Computed values

Calculations on TiZnAl2 (P4/mmm) with DFT-r2SCAN yield an EFG V$_{zz}$ (Ti) of -0.08 ×10²¹ V/m², an electric field gradient asymmetry η at the titanium nucleus of 0.00, a Ti NQCC (absolute value) of 0.496 MHz, a Ti NQR frequency ν$_{NQR}$ (highest line) of 0.106 MHz, an EFG V$_{zz}$ (Zn) of 4.13 ×10²¹ V/m² and an electric field gradient asymmetry η at the zinc nucleus of 0.00. Calculations on La$_{2}$MnRh$_{4}$As$_{3}$ (P-4m2) with DFT-r2SCAN yield an EFG V$_{zz}$ (La) of 1.68 ×10²¹ V/m², an electric field gradient asymmetry η at the lanthanum nucleus of 0.11, a La NQCC (absolute value) of 8.38 MHz, a La NQR frequency ν$_{NQR}$ (highest line) of 1.79 MHz, an EFG V$_{zz}$ (Mn) of 2.61 ×10²¹ V/m² and an electric field gradient asymmetry η at the manganese nucleus of 0.00. Calculations on SrSnO$_{3}$ (C2/m) with DFT-r2SCAN yield an EFG V$_{zz}$ (Sr) of 11.2 ×10²¹ V/m², an electric field gradient asymmetry η at the strontium nucleus of 0.58, a Sr NQCC (absolute value) of 82.9 MHz, a Sr NQR frequency ν$_{NQR}$ (highest line) of 13.4 MHz, an EFG V$_{zz}$ (Sn) of -11.3 ×10²¹ V/m² and an electric field gradient asymmetry η at the tin nucleus of 0.34. When SrSnO3 (Pnma) is measured, the field gradient asymmetry is 0.73 (for Sr, by nuclear magnetic resonance) and the quadrupole coupling is 31.6 MHz (for Sr, for ⁸⁷Sr, by nuclear magnetic resonance). Calculations on Nb5GaP2 (I4/mcm) with DFT-r2SCAN yield an EFG V$_{zz}$ (Ga) of 1.24 ×10²¹ V/m², an electric field gradient asymmetry η at the gallium nucleus of 0.00, a Ga NQCC (absolute value) of 5.11 MHz, a Ga NQR frequency ν$_{NQR}$ (highest line) of 2.56 MHz, an EFG V$_{zz}$ (P) of 2.72 ×10²¹ V/m² and an electric field gradient asymmetry η at the phosphorus nucleus of 0.10. With DFT-r2SCAN, we obtain for LiScGe$_{2}$O$_{6}$ (P2$_{1}$/c) an EFG V$_{zz}$ (Li) of -0.112 ×10²¹ V/m², an electric field gradient asymmetry η at the lithium nucleus of 0.69, a Li NQCC (absolute value) of 0.108 MHz, a Li NQR frequency ν$_{NQR}$ (highest line) of 0.058 MHz, an EFG V$_{zz}$ (Sc) of 1.55 ×10²¹ V/m² and an electric field gradient asymmetry η at the scandium nucleus of 0.41. With DFT-r2SCAN, we obtain for MgNiBi (P4/nmm) an EFG V$_{zz}$ (Mg) of 0.31 ×10²¹ V/m², an electric field gradient asymmetry η at the magnesium nucleus of 0.00, a Mg NQCC (absolute value) of 1.47 MHz, a Mg NQR frequency ν$_{NQR}$ (highest line) of 0.442 MHz, an EFG V$_{zz}$ (Ni) of 1.07 ×10²¹ V/m² and an electric field gradient asymmetry η at the nickel nucleus of 0.00. Calculations on CaYNi (Cmcm) with DFT-r2SCAN yield an EFG V$_{zz}$ (Ca) of 1.42 ×10²¹ V/m², an electric field gradient asymmetry η at the calcium nucleus of 0.76, a Ca NQCC (absolute value) of 1.40 MHz, a Ca NQR frequency ν$_{NQR}$ (highest line) of 0.281 MHz, an EFG V$_{zz}$ (Y) of 4.48 ×10²¹ V/m² and an electric field gradient asymmetry η at the yttrium nucleus of 0.43. Calculations on EuInI$_{3}$ (Cmcm) with r²SCAN+rVV10 yield an EFG V$_{zz}$ (Eu) of 2.22 ×10²¹ V/m², an electric field gradient asymmetry η at the europium nucleus of 0.01, a Eu NQCC (absolute value) of 48.5 MHz, a Eu NQR frequency ν$_{NQR}$ (highest line) of 14.6 MHz, an EFG V$_{zz}$ (In) of 3.06 ×10²¹ V/m² and an electric field gradient asymmetry η at the indium nucleus of 0.25. Calculations on NdCuSi (P6$_{3}$/mmc) with DFT-r2SCAN yield an EFG V$_{zz}$ (Cu) of 8.02 ×10²¹ V/m², an electric field gradient asymmetry η at the copper nucleus of 0.00, a Cu NQCC (absolute value) of 42.7 MHz, a Cu NQR frequency ν$_{NQR}$ (highest line) of 21.3 MHz, an EFG V$_{zz}$ (Si) of -0.30 ×10²¹ V/m² and an electric field gradient asymmetry η at the silicon nucleus of 0.00. With r²SCAN+U, we obtain for Ag$_{2}$CoPdF$_{6}$ (P-1) an EFG V$_{zz}$ (Ag) of -5.93 ×10²¹ V/m², an electric field gradient asymmetry η at the silver nucleus of 0.25, an EFG V$_{zz}$ (Co) of 8.65 ×10²¹ V/m², an electric field gradient asymmetry η at the cobalt nucleus of 0.84, a Co NQCC (absolute value) of 87.8 MHz and a Co NQR frequency ν$_{NQR}$ (highest line) of 17.4 MHz. With r²SCAN+rVV10, we obtain for Cs$_{2}$SrPbBr$_{6}$ (P4/mmm) an EFG V$_{zz}$ (Cs) of 0.022 ×10²¹ V/m², an electric field gradient asymmetry η at the cesium nucleus of 0.00, a Cs NQCC (absolute value) of 0.0019 MHz, a Cs NQR frequency ν$_{NQR}$ (highest line) of 0.0004 MHz, an EFG V$_{zz}$ (Sr) of 0.86 ×10²¹ V/m² and an electric field gradient asymmetry η at the strontium nucleus of 0.00. Calculations on Pd$_{5}$InSe$_{2}$ (I4/mmm) with r²SCAN+rVV10 yield an EFG V$_{zz}$ (In) of 0.37 ×10²¹ V/m², an electric field gradient asymmetry η at the indium nucleus of 0.00, an In NQCC (absolute value) of 6.92 MHz, an In NQR frequency ν$_{NQR}$ (highest line) of 1.15 MHz, an EFG V$_{zz}$ (Se) of -9.36 ×10²¹ V/m² and an electric field gradient asymmetry η at the selenium nucleus of 0.00. Calculations on Y$_{4}$InTe$_{3}$ (Cmmm) with r²SCAN+rVV10 yield an EFG V$_{zz}$ (In) of 3.79 ×10²¹ V/m², an electric field gradient asymmetry η at the indium nucleus of 0.17, an In NQCC (absolute value) of 70.7 MHz and an In NQR frequency ν$_{NQR}$ (highest line) of 11.8 MHz. With r²SCAN+rVV10, we obtain for C$_{5}$H$_{3}$Br$_{2}$Cl$_{2}$HgN (P2$_{1}$/c) an EFG V$_{zz}$ (N) of -7.42 ×10²¹ V/m², an electric field gradient asymmetry η at the nitrogen nucleus of 0.26, a N NQCC (absolute value) of 3.67 MHz and a N NQR frequency ν$_{NQR}$ (highest line) of 2.99 MHz. Calculations on PbSbO(PO$_{4}$) (P-1) with DFT-r2SCAN yield an EFG V$_{zz}$ (Pb) of -13.4 ×10²¹ V/m², an electric field gradient asymmetry η at the lead nucleus of 0.88, an EFG V$_{zz}$ (Sb) of -44.3 ×10²¹ V/m², an electric field gradient asymmetry η at the antimony nucleus of 0.27, a Sb NQCC (absolute value) of 582 MHz and a Sb NQR frequency ν$_{NQR}$ (highest line) of 172 MHz. Calculations on V$_{3}$SnC (Cmcm) with DFT-r2SCAN yield an EFG V$_{zz}$ (Sn) of 18.1 ×10²¹ V/m², an electric field gradient asymmetry η at the tin nucleus of 0.33, an EFG V$_{zz}$ (C) of 0.16 ×10²¹ V/m² and an electric field gradient asymmetry η at the carbon nucleus of 0.55.